rutile hafnium(IV) oxide, +3% uniaxial strain parallel to [110] by DFT (PBEsol) → lowest optical phonon at the zone centre (negative if imaginary) 94.94 cm⁻¹, mean electronic relative permittivity 4.708, long-wavelength refractive index (mean over directions) 2.170; vs experimental value: unstrained HfO2 (phase not stated): electronic permittivity 4 (from refractive index squared), refractive index 2.122 (at 589 nm)
lead monoselenide (Fm3̄m), constrained to the SnSe lattice by DFT (PBEsol) → mean distance to the nearest neighbour 2.969 Å, mean distance from the Pb site to its 6 nearest neighbours 2.969 Å
MgZnO₂ (I4₁/amd) by optB88-vdW → energy of formation -2.5 eV/atom
CuSnO₂ (P4mm), +1.5% uniaxial strain parallel to [001] by DFT-LDA → density of states within about 0.2 eV of the Fermi level 0.433 states/eV per atom, mean Fermi velocity 3.310 10⁵ m/s
Si4C3Ge (Amm2) by PBE+D3(BJ) → energy of formation 0.2 eV/atom
Pb₂Hg₃Te₅ (I4̄m2) by DFT (PBEsol) → lattice constant a 4.704 Å, lattice constant c 35.25 Å, density 7.044 g/cm³, mean distance to the nearest neighbour 2.917 Å
ZnAl₂SiO₆ (P3̄m1), under 4.5 GPa by r2SCAN+D4 → hole mass (harmonic mean over directions) 1.404 m_e
NaAlTe₂ (I4/mcm), -1.5% (001) biaxial strain by GLLB-SC → mean electron mass 0.32 m_e
Pb₃Ti₂S₇ (I4/mmm), constrained to the Pb₃Zr₂S₇ lattice by DFT-LDA → density of states within about 0.4 eV of the Fermi level 0.266 states/eV per atom
wurtzite AlAs (P63mc) by PW91 → volume 23 Å³/atom; vs experimental value: AlAs (F-43m): volume 22.67 Å³/atom (diffraction)
Ga₂PAs (P3m1), +4.5% (0001) biaxial strain by HSE06@PBE → calculated smallest direct gap 0.907 eV; vs experimental value: GaP0.5As0.5 (alloy, F-43m): smallest direct gap 2.04 eV (polycrystal, 1e+17 carriers per cm³, 300 K, electroreflectance)
TiAgAl₂ (P4/mmm) by r2SCAN meta-GGA → density of states within about 0.2 eV of the Fermi level 0.463 states/eV per atom, mean Fermi velocity 4.837 10⁵ m/s